Simulation summary

CrSi [P4/nmm], (101) surface, 10.3 Å film
functional: DFT (PBEsol)
N(E) within ~0.2 eV of E_F: 0.457 states/eV per atom

ordered Zr2Ga0.5Al0.5 [P4/mcc], Ga-site Pb (PbGa), 1 in 4
functional: DFT (r2SCAN)
a: 6.789 Å
c-axis length: 5.497 Å
average distance from the dopant site to its 10 nearest neighbors: 2.952 Å
volumetric strain based on volume per atom: 2.069 %

SnSb4Se7 [P2_1/m], Sn-site Al (AlSn), 1 in 4
functional: DFT (r2SCAN)
remark: doubtful: it includes the strain energy of another functional's geometry
substitution energy E_sub: -0.06 eV

Sr2ScBiO6 [P2_1/c], (010)-oriented surface, 11.6 Å film
functional: r²SCAN+D3(BJ)-ATM
surface energy per unit area: 1.44 J/m^2

Al2CO [I-42d]
functional: GAM
m_e*: 0.40 m0

SrCaPdGa [Amm2]
functional: TM
N(E) within ~0.2 eV of E_F: 0.612 states/eV per atom
avg. Fermi velocity v_F: 4.581 10⁵ m/s

InAl5N3P3 [P3m1], neutral interstitial N (N_i), 48-atom cell
functional: PBEsol+D3(BJ)
N(E) within ~0.4 eV of E_F: 0.137 states/eV per atom

Au5Ag2 [C2/c]
functional: PET-MAD-S 1.6 (machine-learned potential)
compression modulus: 112 GPa

2H-TaS2 [P63/mmc], Hf substituting for Ta, 4.17% Hf
functional: rVV10
remark: doubtful: this method may have relaxed the cell to another structure than the given one
N(E) within ~0.4 eV of E_F: 0.631 states/eV per atom

V4N2PAs [P-6m2], (11-20)-oriented surface, 4.5 Å film
functional: DFT (r2SCAN)
E_vac − E_F: 4.47 eV

Ti5NbAl6 [Immm], (001)-oriented surface, 17.8 Å film
functional: rev-vdW-DF2
N(E) within ~0.2 eV of E_F: 0.816 states/eV per atom

ScCoNiGe2 [I-4m2], (100)-oriented surface, 3.8 Å film
functional: DFT (PBEsol)
N(E) within ~0.2 eV of E_F: 0.676 states/eV per atom
DOS spin polarization near E_F: 11.48 %

LaAlWO6 [P312], (11-20)-oriented surface, 7.6 Å film
functional: r²SCAN+D3(BJ)
CBM depth below vacuum: 3.75 eV

Pt2AuAg3 [P-3m1]
functional: EAM (force field)
compression modulus: 149 GPa

rutile GeO2 [P42/mnm], Pt substituting for Ge, 1 in 8
functional: DFT (r2SCAN)
a: 4.432 Å
c-axis length: 2.908 Å
average distance from the dopant site to its 6 nearest neighbors: 1.978 Å
volumetric strain based on volume per atom: 2.278 %

YbMn2Ge2 [I4/mmm]
functional: r²SCAN-L
remark: 4f moments left out
N(E) within ~0.4 eV of E_F: 0.546 states/eV per atom
DOS spin polarization near E_F: -27.99 %
largest single-site spin moment (m_max): 2.397 μ_B
observed: ordered moment = 3.03 μB (powder, for Mn, 10 K, neutron diffraction)

AgGa2AsSe2 [I-4m2], (100) surface, 8.0 Å film
functional: vdW-DF3-opt2
remark: doubtful: it includes the strain energy of another functional's geometry
surface energy per unit area: 0.52 J/m^2

KLaGeS4 [P21], neutral S interstitial, 28-atom cell, from the pure elements
functional: DFT-LDA
remark: doubtful: it includes the strain energy of another functional's geometry
formation enthalpy: 0.11 eV

TaP [I4_1md], neutral interstitial P (P_i), 36-atom cell, P-rich
functional: MACE-MPA-0 (machine-learned potential)
formation enthalpy: 2.66 eV

La2IrPt3Ga4 [C222], Ga-site Pb (PbGa) (site 2 of 3), 1 in 12
functional: DFT (r2SCAN)
N(E) within ~0.4 eV of E_F: 0.505 states/eV per atom

K2TiBr4I2 [C2/m], (001)-oriented surface, 18.7 Å film
functional: hybrid DFT (HSE06)
calculated E_g^dir: 2.428 eV

Cs3H2F [P-3m1], neutral Cs vacancy (next to 6 H), 24-atom cell
functional: DFT (PBEsol)
total magnetic moment per cell: 1 μ_B
largest single-site spin moment (m_max): 0.139 μ_B

Ti2Ga [I4/mmm], W substituting for Ti, 1 in 18
functional: DFT (PBEsol)
N(E) within ~0.4 eV of E_F: 0.941 states/eV per atom

CsHgBrICl [P21/m]
functional: DFT (r2SCAN)
remark: doubtful: the cell and its end members may not have kept one structure
ΔE_mix vs. P21/m CsHgBrI2 and P21/m CsHgBrCl2: 1.459 meV/atom

MnIr2Al3 [P4/mmm], Al-site Pb (PbAl) (8-fold site), 1 in 12
functional: hybrid DFT (HSE06)
N(E) within ~0.4 eV of E_F: 0.249 states/eV per atom
DOS spin polarization near E_F: -35.09 %
total magnetic moment per cell: 12.68 μ_B
largest single-site spin moment (m_max): 3.682 μ_B

Hf2Se3 [C2/c]
functional: DFT (PBEsol)
calculated energy gap: 0.00 eV

MgLa3Bi5 [P6_3/mcm], Bi-site Cd (CdBi) (8-fold site), 1 in 20
functional: hybrid DFT (HSE06)
substitution energy E_sub: 0.27 eV

FeRhS4 [P2_1/c], neutral antisite S on the Rh sublattice (SRh), 24-atom cell, from the pure elements
functional: PET-OMAD-S (machine-learned potential)
formation enthalpy: 4.37 eV

Cu3ScAl2SiSe8 [P-4]
functional: AM05
remark: doubtful: it includes the strain energy of another functional's geometry
ΔE_mix vs. P-4 Cu3Sc3SiSe8 and P-4 Cu3Al3SiSe8: 5.184 meV/atom

Sr2Pt3InGe4 [P-4m2], neutral Pt-on-Ge antisite (site 2 of 3), 30-atom cell
functional: r²SCAN+SOC
N(E) within ~0.4 eV of E_F: 0.402 states/eV per atom

La2Rh3PdGa4 [C222], Ga-site Sn (SnGa) (site 1 of 3), 1 in 12
functional: DFT (r2SCAN)
remark: doubtful: it includes the strain energy of another functional's geometry
substitution energy E_sub: 0.26 eV

Mn4Co4Si3Ge [Pm]
functional: DFT (r2SCAN)
remark: doubtful: the average over energy may be far from the value at the Fermi level itself, and can even change the other way
N(E) within ~0.4 eV of E_F: 0.313 states/eV per atom